Calculated properties

| compound | symmetry | method | remark | theoretical bandgap [eV] | lab value |
|---|---|---|---|---|---|
| Ca<sub>3</sub>YO<sub>4</sub> | I4/mmm, tetragonal | DFT (r2SCAN) | - | 0.00 | - |
| LiZn<sub>2</sub>InTe<sub>4</sub> | I-4, tetragonal | hybrid DFT (HSE06) | - | 1.85 | - |
| Tl<sub>2</sub>InSbSe<sub>4</sub> | R-3m, rhombohedral | hybrid DFT (HSE06) | - | 0.44 | - |
| LiBe<sub>2</sub>AlGe<sub>4</sub>S<sub>8</sub>Cl<sub>8</sub> | P1, triclinic | hybrid DFT (HSE06) | - | 4.00 | - |
| Li<sub>5</sub>Si<sub>2</sub>B<sub>12</sub> | C2, monoclinic | hybrid DFT (HSE06) | - | 0.00 | - |
| Mg3Nb2N5 | C2/m | DFT (r2SCAN) | - | 0.00 | - |
| TiNb<sub>2</sub>SbTe<sub>6</sub> | Fmm2, orthorhombic | hybrid DFT (HSE06) | - | 0.86 | - |
| Rb<sub>12</sub>Th<sub>6</sub>P<sub>2</sub>Se<sub>17</sub> | P1, triclinic | hybrid DFT (HSE06) | - | 1.92 | - |
| CsRbCdSnTe<sub>4</sub> | Fdd2, orthorhombic | r²SCAN+rVV10 | - | 1.22 | - |
| As<sub>3</sub>Te<sub>4</sub> | R-3m, rhombohedral | vdW-DF-cx | - | 0.00 | - |
| ZrNbRu4InSn | P4/mmm | hybrid DFT (HSE06) | - | 0.20 | - |
| NaPrSnS<sub>3</sub> | P3m1, trigonal | r²SCAN+rVV10 | 4f levels left out | 1.54 | - |
| Ga<sub>3</sub>P<sub>4</sub>H<sub>3</sub> | Cmc2<sub>1</sub>, orthorhombic | HSEsol | - | 2.39 | - |
| Ca3PtP2 | Pnma | DFT (r2SCAN) | - | 0.12 | - |
| HfCdP<sub>2</sub> | P3m1, trigonal | r²SCANh | - | 0.24 | - |
| Na<sub>3</sub>Cu<sub>3</sub>SeS<sub>2</sub> | Cmcm, orthorhombic | hybrid DFT (HSE06) | - | 1.46 | - |
| Sr2Fe2O5 | Ima2 | hybrid DFT (HSE06) | - | 3.26 | Sr2Fe2O5 (Ima2): band gap 2.0 eV (film, optical transmission edge) |
| Be<sub>2</sub>VN<sub>3</sub> | Cmc2<sub>1</sub>, orthorhombic | r²SCANh | - | 2.77 | - |
| Tl2Hg4AlCl9 | No. 1 | HSEsol | - | 4.12 | - |
| orthorhombic silicon diarsenide | Pbam, orthorhombic | hybrid DFT (HSE06) | - | 1.74 | - |
| SnGeSe<sub>2</sub> | R3m, rhombohedral | HSE06 with spin-orbit coupling | - | 0.39 | - |
| bismuth arsenide (BiAs) | R3m, rhombohedral | hybrid DFT (HSE06) | - | 0.00 | - |
| GaAl<sub>4</sub>As<sub>5</sub> | R3m, rhombohedral | hybrid DFT (HSE06) | - | 2.08 | - |
| Tl<sub>2</sub>Pt<sub>3</sub>Sb<sub>2</sub>O<sub>12</sub> | C2/m, monoclinic | hybrid DFT (HSE06) | - | 1.44 | - |
| Mg<sub>4</sub>Se<sub>3</sub>S | R3m, rhombohedral | hybrid DFT (HSE06) | - | 3.69 | - |
| PrNiZnAl<sub>3</sub> | P-6m2, hexagonal | DFT (r2SCAN) | 4f levels left out | 0.00 | - |
| Sr21La6O26 | R3m | DFT (r2SCAN) | - | 0.00 | - |
| In<sub>11</sub>HfSn<sub>4</sub>O<sub>24</sub> | C2, monoclinic | r²SCAN+rVV10 | - | 0.00 | - |
| B9C2N9 | R3m | hybrid DFT (HSE06) | - | 2.63 | - |
| LiCd<sub>2</sub>AlTe<sub>4</sub> | Pmn2<sub>1</sub>, orthorhombic | DD-RSH-CAM with spin-orbit coupling | - | 2.69 | - |
| Pt<sub>2</sub>AlO<sub>6</sub> | P4<sub>2</sub>/mnm, tetragonal | DFT (r2SCAN) | - | 0.00 | - |
| AgMg<sub>2</sub>AlS<sub>4</sub> | I-42m, tetragonal | hybrid DFT (HSE06) | - | 3.55 | - |